DFT results

Formula	Symmetry	experimental value	Method	Shear modulus [GPa]	Young's modulus [GPa]	Poisson ratio	Density [g/cm³]	Hydrostatic bulk modulus [GPa]	Universal anisotropy index
MnPt$_{4}$	I4/m	-	r2SCAN meta-GGA	73.5	199	0.35	18.4	227	0.55
CuMnInTe$_{3}$	Cm	-	r2SCAN+rVV10	17.3	46.4	0.34	5.66	48.0	0.79
Sr$_{6}$Bi$_{3}$O$_{2}$	I4/mmm	-	r2SCAN+rVV10	18.4	48.1	0.31	5.83	41.7	1.7
Y$_{3}$Ag$_{2}$Au	P$\bar{3}$m1	-	r2SCAN meta-GGA	30.8	81.8	0.33	8.01	80.0	0.05
Sc$_{2}$O$_{2}$Se	P$\bar{3}$m1	-	r2SCAN meta-GGA	76.7	194	0.26	4.66	137	0.23
NiAuBi$_{2}$	P$\bar{3}$m1	-	r2SCAN meta-GGA	26.3	71.8	0.37	12.4	89.2	0.69
Hf2MoO6	P-1	-	r2SCAN+U	115	297	0.29	9.06	235	0.83
La$_{3}$RhPt	P2$_{1}$/m	-	r2SCAN meta-GGA	17.7	48.1	0.36	8.06	57.0	0.49
Mg$_{2}$HfRh$_{4}$Ga	P4/mmm	-	r2SCAN meta-GGA	85.7	220	0.29	9.91	171	0.01
Ga3AlN4	Cm	-	r2SCAN meta-GGA	118	296	0.25	5.45	201	0.11
Ag5Au5Zn2	C2/m	-	r2SCAN meta-GGA	24.3	68.4	0.41	13.6	121	2.4
CrThO$_{4}$(IO$_{3}$)$_{2}$	P2$_{1}$2$_{1}$2$_{1}$	-	r2SCAN meta-GGA	19.1	49.4	0.29	5.51	31.3	2.0
Ho	R$\bar{3}$m	Ho (P63/mmc): Young's modulus 67.1 GPa (293 K), bulk modulus 41 GPa (polycrystal, 298 K); Ho (hcp, P63/mmc): shear modulus 26.7 GPa, Poisson's ratio 0.255; Ho (hexagonal, P63/mmc): density 8.7947 g/cm³	r2SCAN meta-GGA	29.5	71.9	0.22	8.73	42.8	0.21
Fe4GaSb12	Im-3	-	r2SCAN meta-GGA	50.3	123	0.22	7.44	74.0	0.32
Mn(SeO$_{4}$)$_{2}$	C2/m	-	r2SCAN+rVV10	11.9	30.3	0.28	3.84	16.6	8.6
GdP	Fm$\bar{3}$m	density 6.668 g/cm³ (X-ray)	r2SCAN meta-GGA	61.0	148	0.21	6.60	85.2	0.44
Ag$_{8}$Zn$_{2}$Al	C2/m	-	r2SCAN meta-GGA	29.0	79.9	0.37	9.37	106	3.0
B20 NiSi	-	bulk modulus 161 GPa (powder, diamond anvil cell XRD at room temperature); NiSi (Pnma): Young's modulus 132 GPa (average in polycrystalline thin film), density 5.92 g/cm³	r2SCAN meta-GGA	45.8	128	0.40	6.48	203	1.5
ZrAgZn2	Fm-3m	-	r2SCAN meta-GGA	43.6	116	0.33	8.25	115	0.71
SrAgO$_{2}$	P4/mmm	-	r2SCAN meta-GGA	53.1	136	0.28	6.37	95.9	2.0
La4Ir3Ga	Pmm2	-	r2SCAN meta-GGA	18.5	51.3	0.39	10	77.9	0.59
HfNb$_{2}$Si$_{2}$	P4/mbm	-	r2SCAN meta-GGA	129	315	0.22	8.51	187	0.04
VMnRu$_{2}$	Fm$\bar{3}$m	-	r2SCAN meta-GGA	111	288	0.30	9.53	239	0.39
AgCdCr$_{4}$Se$_{8}$	F$\bar{4}$3m	-	r2SCAN meta-GGA	18.3	50.6	0.38	5.67	71.6	0.13